Calculated properties

When GeSe2 in I-42d (+0.8% biaxial strain in the (001) plane) is calculated with LAK, the calculated VBM–CBM gap is 2.23 eV. Measurements on unstrained GeSe2 (amorphous) find an optical gap of 2.2 eV (optical absorption). When rhombohedral InScS₂ in R3̄m is calculated with PET-MAD-S 1.6 (machine-learned potential), the Voigt–Reuss–Hill shear modulus is 28.11 GPa, the polycrystalline Young's modulus (Hill) is 71.09 GPa, the elastic modulus C11 is 94.98 GPa, the elastic modulus C12 is 24.49 GPa, the elastic modulus C13 is 28.85 GPa and the elastic modulus C33 is 99.11 GPa. When monoclinic Cu₂USr₂S₅ in C2/m is calculated with DFT (PBEsol), the distance from strontium to the closest atom in its first coordination shell is 2.923 Å and the longest Sr bond length in the first coordination shell is 3.548 Å. We ran HSE06 hybrid DFT on tetragonal Sm₄SbSe₃ in I4/mmm (-3% biaxial strain in the (001) plane) (remark: doubtful: the cells may be in different spin or electronic states, so their differences needn't come from the stated change) and found that its magnetization M is 2.88 μB per atom. We ran r2SCAN meta-GGA on tetragonal Ga₂Pd₉Ta in I4/mmm (I4/mmm order with 56% unlike pairs) and found that its density of electronic states g(E) within roughly 0.4 eV on either side of the Fermi level is 0.421 states/eV per atom and its energy relative to the P4/mmm ordering is 6.677 meV per atom. When rhombohedral ZnIr₂Fe in R3̄m (spins tetrahedral) is calculated with r2SCAN meta-GGA, the magnetization M is 0.00 μB per atom. When tetragonal Zn₂Cu₉Ge in P4/mmm is calculated with HISS, the volume is 12.5 A^3/atom. When In2Cu2BiSb in P-4m2 is calculated with DFT-LDA, the volume is 21.8 A^3/atom. When orthorhombic Co₄Pt₃Fe₄Mn in Pmmm is calculated with DFT (PBEsol) (remark: doubtful: it relaxed to a cell whose proportions differ from the given one's by over 8%), the incompressibility is 206 GPa. We ran rigid-ion Morse (force field) on hexagonal SiO₂ in P6₃22 (remark: doubtful) and found that its volume is 17.0 A^3/atom. In experiments on SiO2 (P3221), the volume is 13.03 Å³/atom (diffraction). We ran rMS-RPBEl on cubic BiTiBaNaO₆ in F4̄3m and found that its volume is 13.7 A^3/atom. We ran MACE-MPA-0 (machine-learned potential) on cubic PtLuLiGe in F4̄3m (remark: without LO-TO splitting) and found that its ω_max(Γ) is 403 cm⁻¹. We ran DFT (PBEsol) on cubic SnSc₃O in Pm3̄m and found that its density of electronic states g(E) within roughly 0.2 eV on either side of the Fermi level is 0.950 states/eV per atom. When hexagonal Al₃AuIn₃Ge₂ in P6̄2m (+2.4% biaxial strain in the (10-10) plane, other dimensions held) is calculated with DFT (PBEsol) (remark: doubtful), the E_strain is 10.89 meV per atom. When tetragonal GaSc₅Te₄ in I4/m (at 1 GPa) is calculated with DFT (PBEsol), the density of electronic states g(E) within roughly 0.2 eV on either side of the Fermi level is 0.486 states/eV per atom. When rhombohedral BiInRb₂I₆ in R3 is calculated with MACE-MPA-0 (machine-learned potential) (remark: without LO-TO splitting), the ω_max(Γ) is 105 cm⁻¹. We ran vdW-DF on hexagonal close-packed Rb and found that its calculated VBM–CBM gap is 0.00 eV. When Rb (Im-3m) is measured, the band gap is 0 eV (a metal, no gap). When C4H11NO2S in Pmn21 (+2.25% shear strain between [100] and [001]) is calculated with r²SCAN+D3(BJ), the effective mass of electrons is 0.99 m_0. When cubic Ni₅U in F4̄3m (+4.5% biaxial strain in the (111) plane) is calculated with r2SCAN meta-GGA, the volume is 13.1 A^3/atom. When rhombohedral MoVCl₆ in R3̄ is calculated with DFT (PBEsol), the magnetization M is 0.62 μB per atom. When monoclinic Ta₂O₅ in C2/m is calculated with B3LYP, the calculated VBM–CBM gap is 5.03 eV. In the lab, Ta2O5 (Amm2) shows a band gap of 4.0 eV (powder, diffuse reflectance). We ran DFT (PBEsol) on cubic SnFe₂Zr in Fm3̄m and found that its polycrystalline longitudinal sound velocity is 6.024 km/s, its transverse sound velocity v_t of the polycrystalline aggregate is 3.416 km/s and its Debye characteristic temperature from elastic data is 462.7 K. When monoclinic Ga₄Ca₃Si₂ in C2/m is calculated with PET-MAD-S 1.6 (machine-learned potential), the ΔH_f is -0.57 eV per atom. When triclinic Zn₂Cd₂MgO₅ in P1 (P1 order) is calculated with HSE06 hybrid DFT, the energy relative to the Imm2 ordering is 4.191 meV per atom. We ran DFT-LDA on trigonal WRe₂S₄Te₂ in P3m1 (remark: doubtful: it includes the strain energy of another functional's geometry) and found that its ΔH_f is -0.28 eV per atom. When trigonal Al₅InPSb₅ in P3m1 (on the lattice of InGa5PSb5) is calculated with DFT (PBEsol), the Voigt–Reuss–Hill shear modulus is 27.52 GPa, the polycrystalline Young's modulus (Hill) is 71.39 GPa, the elastic modulus C11 is 98.44 GPa, the elastic modulus C12 is 41.10 GPa, the elastic modulus C13 is 34.24 GPa and the elastic modulus C33 is 111.9 GPa. When tetragonal In₂Ca₃O₆ in I4/mmm (on the lattice of Sr3In2O6) is calculated with DFT (PBEsol), the calculated VBM–CBM gap is 0.85 eV. We ran GW (G₀W₀@r²SCAN) on monoclinic AlGaBSb₃ in Cm (P1 order with 57% unlike pairs) and found that its calculated VBM–CBM gap is 0.85 eV. When rhombohedral Au₈SF₆ in R3̄ is calculated with r2SCAN meta-GGA, the volume is 16.2 A^3/atom. We ran SevenNet-0 (machine-learned potential) on La2Ir3PdSi4 in P-4m2 and found that its elastic modulus C44 is 32.62 GPa, its ν_VRH is 0.409, its polycrystalline longitudinal sound velocity is 4.320 km/s, its transverse sound velocity v_t of the polycrystalline aggregate is 1.693 km/s and its Debye characteristic temperature from elastic data is 217.6 K. We ran WC on monoclinic NbBiSr₂O₆ in C2/m and found that its effective mass of electrons is 0.45 m_0. When Ni2AgPt4 in Imm2 is calculated with DFT (PBEsol), the calculated VBM–CBM gap is 0.00 eV.